Simulation summary

At the HSE06 level, ilmenite zinc tin trioxide (+3% biaxial strain in the (0001) plane, other dimensions held) shows a computed band gap of 2.89 eV. Experimentally, unstrained ZnSnO3 (R-3) has an optical gap of 3.7 eV (at an unstated temperature, by optical absorption). According to r2SCAN, Al4PAs2Sb (I-42m, no. 121) (+3% uniaxial strain along [100]) has a lattice constant c of 11.35 Å, a density of 3.553 g/cm³, a mean distance to the nearest neighbour of 2.446 Å, a shortest distance from P to its first shell of neighbours of 2.392 Å, a longest distance from P to its first shell of neighbours of 2.392 Å and a mean transverse strain of -0.922 %. According to PET-MAD-S 1.6+D3(BJ) (machine-learned potential), ZrO2 (zirconium(IV) oxide) (P42/nmc, no. 137) (+2% uniaxial strain along [001]) has a mean lattice thermal conductivity at 300 K of 4.694 W/(m K), a lattice thermal conductivity across the c axis at 300 K of 5.346 W/(m K), a lattice thermal conductivity along the c axis at 300 K of 3.390 W/(m K) and a mean lattice thermal conductivity at 300 K with a single isotope of each element of 4.709 W/(m K). In experiments on unstrained ZrO2 (tetragonal, P42/nmc), the thermal conductivity is 2.5 W/(m K) (ceramic, 293 K, Y2O3-stabilised (Y-TZP)). At the HSE06 level, RbCdIrBrCl5 (P1) shows a computed band gap of 3.67 eV. At the PBEsol level, In2AgLa (R3m, no. 160) shows a shear modulus (Hill average) of 14.05 GPa, a Young's modulus (Hill average) of 39.27 GPa, a Poisson's ratio (Hill average) of 0.398, a longitudinal speed of sound in a polycrystal of 3.179 km/s, a transverse speed of sound in a polycrystal of 1.310 km/s and an elastic Debye temperature of 152.7 K. At the PET-OMat-S (machine-learned potential) level, InCu4Mn (F-43m, no. 216) (+2% uniaxial strain along [110]) shows an energy relative to the unstrained cell of 1.782 meV/atom and a uniaxial stress, positive in tension of 1.980 GPa. At the r2SCAN level, CuPt2W (Pmmm, no. 47) shows a formation energy of -0.20 eV per atom. According to MS2, TlBiTe2 (R3m) has a computed band gap of 0.55 eV. According to HSE06, ScRhAu2 (P4/mmm) (remark: doubtful: it includes the strain energy of another functional's geometry) has a formation energy of -0.78 eV per atom. According to r2SCAN, Sn5PbTe6 (C2/m, no. 12) (remark: doubtful: the gap is so narrow that the bands may be inverted) has a mean electron effective mass of 0.12 electron masses. At the PBEsol on HSE06 bands + spin-orbit coupling level, Al2BP2As (I-4m2, no. 119) shows a hole mobility at 300 K (in the basal plane) of 447.2 cm²/(V s), a hole mobility at 300 K (along c) of 392.2 cm²/(V s), a hole mobility at 300 K (in the strained plane, on average) of 447.2 cm²/(V s) and a hole mobility at 300 K (normal to the strained plane) of 392.2 cm²/(V s). According to r2SCAN+D3(BJ), ordered Al0.5In0.5N (P-4m2, no. 115) (+1% uniaxial strain along [100]) has an energy relative to the unstrained cell of 0.933 meV/atom and a uniaxial stress, positive in tension of 2.312 GPa. At the AM05 level, Al4GaN2As3 (I-4m2, no. 119) shows a volume of 16.8 Å³ per atom. According to HSE06, Cu2Ti (P6/mmm, no. 191) has a bulk modulus of 137 GPa. At the PET-OMat-S (machine-learned potential) level, Hg2Pb3Se3Te2 (Cm, no. 8) shows a lowest optical phonon at the zone centre (negative if imaginary) of 17.81 cm⁻¹. According to PBEsol, CuPdP (F-43m) (remark: without LO-TO splitting) has a highest zone-center phonon frequency of 287 cm⁻¹.